Computed values

At the GGA-PBE level, LiAsO2 (R-3m, #166) shows an electron effective mass m* of 0.41 mₑ.
According to GGA-PBE, Ga2AsSb (P3m1, #156) (fixed Al2AsSb cell) (remark: without LO-TO splitting) has a top zone-centre optical mode of 245 cm⁻¹.
Experiment gives In2Si2O7 (C2/m) at ambient pressure a volume of 11.89 Å³/atom (300 K, diffraction). At the r²SCAN level, In2Si2O7 (Fd-3m) (at 6 GPa) shows an average volume per atom of 9.4 A^3/atom.
According to GGA-PBE, CrAs2P2 (P21/c, #14) has an average volume per atom of 17.6 A^3/atom.
According to GGA-PBE, Sc5Al3N8 (Pm) (remark: doubtful) has an electron effective mass m* of 0.31 mₑ.
At the GGA-PBEsol level, SnSi3C2Ge2 (Pm, #6) (remark: doubtful: the k-mesh, or the interpolation on it, may be too coarse) shows a density of states within about 0.2 eV of the Fermi energy of 0.243 states/eV per atom.
According to LDA, Ga2Al3P3Sb2 (R3m, #160) has a formation energy per atom of -0.32 eV/atom.
At the LDA level, ZnHgS2 (R3m, #160) (+3% (0001) biaxial strain, out-of-plane dimension fixed) shows an E(ε) − E(0) of 18.84 meV atom⁻¹ and an average in-plane normal stress (+ tensile, − compressive) of 4.359 GPa.
At the GFN1-xTB (tight binding) level, NbW2ReS8 (Pmm2) (-0.8% uniaxial strain along [001]) (remark: doubtful: it relaxed to a cell whose proportions differ from the given one's by over 8%) shows a calculated smallest direct gap of 0.932 eV.
According to GGA-PBEsol, HfZrO4 (Pc) (+1% biaxial strain in the (100) plane) has an average volume per atom of 11.6 A^3/atom.
According to B3LYP, AlGaInSb3 (Imm2, #44) (ε_biax = -2% in the (100) plane) has a calculated smallest direct gap of 1.221 eV.
At the PBE0@PBE level, Au4Li12SO11 (Amm2, #38) (+1.5% uniaxial deformation along [010], cell otherwise fixed) (remark: doubtful: the step to a band edge, which was taken from another method's bands, may not hold here) shows a calculated VBM–CBM gap of 3.50 eV.
According to PET-OMAD-S (machine-learned potential), AlCuLa2 (P4/mmm, #123) (under uniaxial strain of -0.5% in the [001] direction) (remark: doubtful: it relaxed to a cell whose proportions differ from the given one's by over 8%) has an average volume per atom of 24.0 A^3/atom.
At the HSE level, a sheet of TiZrSnS6 shows a calculated VBM–CBM gap of 1.30 eV.
According to r²SCAN, Hf4ZnCdO10 (Amm2, #38) (fixed CdZnGe4O10 cell) has a nearest-neighbor distance averaged over all atoms of 1.918 Å and an avg. NN distance at the Hf site (6 neighbors) of 1.990 Å.
According to rigid-ion Morse (force field), SnMg2SiO6 (R3, #146) (ε_biax = +2.25% in the (10-10) plane) has an average volume per atom of 10.6 A^3/atom.
As measured, Al3GaN4 (alloy, P63mc) has a band gap of 5.2 eV (film, doped, 295 K, photoluminescence). At the HSE06@PBE level, Al3GaN4 (Pm, #6) (Pm ordered phase, 38% dissimilar pairs) shows a calculated VBM–CBM gap of 4.90 eV.
According to MACE-MPA-0 (machine-learned potential), MnOTe (Imm2, #44) (ε_biax = +2% in the (001) plane) (remark: doubtful) has an E(ε) − E(0) of 0.431 meV atom⁻¹ and an average in-plane normal stress (+ tensile, − compressive) of 0.290 GPa.
According to MEAM (force field), Cu5Co9 (P3m1, #156) (ε_biax = -1.6% in the (0001) plane) has an E(ε) − E(0) of 6.298 meV atom⁻¹ and an average in-plane normal stress (+ tensile, − compressive) of -5.732 GPa.
When SbF3 (Ama2) is measured, the optical gap is 4.3 eV (UV-vis-NIR absorption edge). According to LDA, SbF3 (Fm-3m, #225) has a calculated VBM–CBM gap of 3.47 eV.
According to GGA-PBE, Nb2GeSn (P3m1, #156) has a density of states within about 0.2 eV of the Fermi energy of 0.971 states/eV per atom.
According to PBE+D3(BJ), GaInSe2Te (R3m, #160) (fixed BiGaSe2Te cell) has a nearest-neighbor distance averaged over all atoms of 2.761 Å and an avg. NN distance at the In site (6 neighbors) of 2.890 Å.
At the WC level, alpha-AlLiO2 (R-3m, #166) (ε_biax = -0.5% in the (0001) plane) (remark: without LO-TO splitting) shows a top zone-centre optical mode of 730 cm⁻¹.
According to GGA-PBEsol, Bi2AgCoY2 (R3m, #160) (ε_biax = -2% in the (0001) plane) has an average volume per atom of 23.0 A^3/atom.